DFT results

r2SCAN+D3(BJ) run on rhombohedral Hf2WTiC4 in R3m finished: density of states within about 0.4 eV of the Fermi level = 0.230 states/eV per atom
WC run on tetragonal Fe4Co3PtNi2 in P4mm, (110) slab, 8.0 Å film finished: net moment = 1.8 μB/atom
r2SCAN-L run on LaCuAuGe2 in I-4m2, neutral Cu vacancy, 25-atom cell finished: density of states within about 0.4 eV of the Fermi level = 0.327 states/eV per atom
DFT (r2SCAN) run on V7WMo4Pd4 in I4mm finished: energy of formation = -0.2 eV/atom
DFT (r2SCAN) run on tetragonal Cr2Ni9Sn in P4/mmm, neutral tin vacancy defect, 48-atom cell finished: mean outward shift of the defect site's first shell of neighbours = -0.106 Å, largest shift of a host atom = 0.148 Å
DFT (r2SCAN) run on tetragonal TaMoN in P4/nmm, (101) slab, 8.6 Å film finished: density of states within about 0.2 eV of the Fermi level = 0.487 states/eV per atom
rVV10 run on monoclinic Zr2TiMoSe8 in C2/m finished: energy of formation = -1.0 eV/atom
hybrid DFT (HSE06) run on tetragonal VHfTaC3 in I4mm, (100) slab, 9.4 Å film finished: work function = 3.8 eV
hybrid DFT (HSE06) run on tetragonal IrZn8 in I4/mmm, (100) slab, 4.1 Å film finished: work function = 3.9 eV
DFT-PBEsol run on orthorhombic Pt3Pd13 in Amm2 finished: density of states within about 0.4 eV of the Fermi level = 1.657 states/eV per atom
hybrid DFT (HSE06) run on tetragonal TiNbCN in I41md, (110) slab, 7.7 Å film (remark: doubtful: it includes the strain energy of another functional's geometry) finished: surface energy = 3.2 J/m2
SevenNet-0 (machine-learned potential) run on orthorhombic ZnGaSnSb3 in Imm2 finished: volume = 32 Å³/atom
DFT (LDA) run on monoclinic Hf4S5SeTe2 in Pm, 2D form, 1 layer (remark: doubtful) finished: work function = 5.1 eV
DFT (r2SCAN) run on cubic Na3NbSe4 in I-43m, (001) slab, 18.4 Å film finished: theoretical band gap = 1.6 eV
DFT (LDA) run on orthorhombic PbVO3Cl in Pnma finished: theoretical band gap = 2.1 eV; vs lab value: band gap = 2.25 eV (powder, diffuse reflectance)
DFT (r2SCAN) run on Ruddlesden-Popper Sr3Mn2O7, rhenium substitutional on manganese, 1 in 8 (remark: not the ground state) finished: net spin moment of the cell = 22 μB, largest spin moment on one atom = 2.917 μB
TASK run on ScIn3Al4N8 in C2, neutral Sc-on-In antisite (site 2 of 2), 32-atom cell finished: theoretical widest gap near the Fermi level = 3.302 eV, theoretical gap between filled and empty levels = 3.302 eV
DFT (r2SCAN) run on Co3CuAl2 in P3m1, (11-20) surface, 3.9 Å film finished: density of states within about 0.2 eV of the Fermi level = 0.597 states/eV per atom, spin polarisation near the Fermi level = -18.75 %, largest spin moment on one atom = 1.975 μB
hybrid DFT (HSE06) run on tetragonal ZnGa3Al12 in P4/mmm, cadmium substitutional on aluminum (site 3 of 5), 1 in 24 finished: density of states within about 0.4 eV of the Fermi level = 0.319 states/eV per atom
DFT (r2SCAN) run on tetragonal La8Ge5Sb in I-4, neutral lanthanum interstitial, 28-atom cell finished: density of states within about 0.4 eV of the Fermi level = 0.644 states/eV per atom
DFT (r2SCAN) run on hexagonal Zr5In3 in P63/mcm, neutral antisite indium on the zirconium sublattice (8-fold site), 32-atom cell finished: density of states within about 0.4 eV of the Fermi level = 0.904 states/eV per atom
optB86b-vdW run on tetragonal SnS in P4/nmm, (001) slab, 5.7 Å film finished: electron affinity = 3.3 eV; vs lab value: SnS (Pnma): electron affinity = 3.65 eV (single crystal, 300 K, XPS and IPES)
DFT-PBEsol run on Zr2Ni2Sn in P42/mnm, (100) surface, 3.5 Å film finished: theoretical band gap = 0.0 eV
DFT-PBEsol run on orthorhombic Cs2K2TeSe in Imma finished: transverse speed of sound in a polycrystal = 1.237 km/s, elastic Debye temperature = 118.9 K, hole mass (harmonic mean over directions) = 1.338 m_e